Computed values

Within PBEsol, NiWO₄ in #13 ((010) plane strained biaxially by +2%) is found to have a highest spin magnetic moment among all atomic sites of 1.515 μB, a median of the energy distribution of optical transitions of 3.659 eV, a strain energy Es of 6.816 meV atom⁻¹ and an average of the two in-plane principal stresses (tension taken as positive) of 5.415 GPa. In experiments on NiWO4 (P2/c), the ordered moment is 2.25 μB (for Ni, by neutron diffraction, on a single crystal).
CoP₂O₆ in #162 was studied in WC (remark: not the ground state), where its highest spin magnetic moment among all atomic sites equals 2.560 μB.